Computed values

Q: What does HSE06 hybrid DFT give for CdIn2SiO6 [R3] (ordered R3 structure with 62% unlike-atom pairs)?
A: The calculated electronic band gap is 3.0 eV.

Task: estimate the TM result for Mg3MoO6 [C2/m].
Answer: calculated electronic band gap 1.9 eV

Q: What does HSE06 hybrid DFT give for Sr2CaBi2 [Cmc21]?
A: The calculated electronic band gap is 0.7 eV.

Q: What does r2SCAN meta-GGA give for SnGe12Si [R3m] (4 GPa)?
A: The calculated electronic band gap is 0.0 eV.

Experiment gives VCl3 (R-3) a band gap of 2.08 eV (film, 1 layer, 4.3 K, scanning tunnelling spectroscopy).
Task: estimate the DFT-LDA result for VCl3 [C2/m].
Answer: calculated electronic band gap 0.0 eV

Q: What does HSE06@PBE give for Sr2MgSO6 [Fm-3m]?
A: The calculated electronic band gap is 4.2 eV.

Q: What does HSE06 hybrid DFT give for Cd2GeSiN4 [I-42m]?
A: The calculated electronic band gap is 1.7 eV.

Q: What does HSE12s give for Pd5Cu4 [I4/mmm]?
A: The calculated electronic band gap is 0.0 eV.

Q: What does r2SCAN meta-GGA give for CdHgZn2S4 [I-42m]?
A: The calculated electronic band gap is 1.4 eV.

Task: estimate the MS0 result for In5BP6 [C2/m].
Answer: calculated electronic band gap 0.0 eV

Task: estimate the DFT-LDA result for CaCu [Pm-3m] (with the lattice vectors of CaZn).
Answer: calculated electronic band gap 0.0 eV

Q: What does r²SCANh give for Ga3AlBP5 [R3m]?
A: The calculated electronic band gap is 1.6 eV.